Computed values

Within DFT-PBEsol, Ta17Zn5 (space group P2/m) is found to have a mean atomic volume of 17 A^3/atom. Within DFT (r2SCAN), Ag2Hg2SiTeSe2S2 (space group C2) is found to have a mean atomic volume of 26 A^3/atom. Within DFT (r2SCAN), BeAl2GeN4 (space group Pc) is found to have a mean atomic volume of 10 A^3/atom. Within hybrid DFT (HSE06), PbIn15O24 (space group R-3) is found to have a mean atomic volume of 13 A^3/atom. Within r2SCAN+rVV10, Ba7SrTi8O24 (space group I4mm) is found to have a mean atomic volume of 13 A^3/atom. LaBiO3 (space group Pnma) was studied in hybrid DFT (HSE06), where its mean atomic volume equals 16 A^3/atom. Within r2SCAN+rVV10, AsTe3 (space group P-1) is found to have a mean atomic volume of 35 A^3/atom. Within r2SCANh, RbHfAsSe (space group P21/m) is found to have a mean atomic volume of 27 A^3/atom. InPS4 (space group I-4) was studied in hybrid DFT (HSE06), where its mean atomic volume equals 25 A^3/atom. In experiments on it, the volume is 23.87 Å³/atom (diffraction). Ca3Zn2As2Se2 (space group R-3m) was studied in r2SCAN+rVV10, where its mean atomic volume equals 23 A^3/atom. Within r2SCAN+rVV10, RbCaAs (space group P4/nmm) is found to have a mean atomic volume of 34 A^3/atom. Within r2SCAN+rVV10, PbSbTeSeI (space group Pnma) is found to have a mean atomic volume of 34 A^3/atom.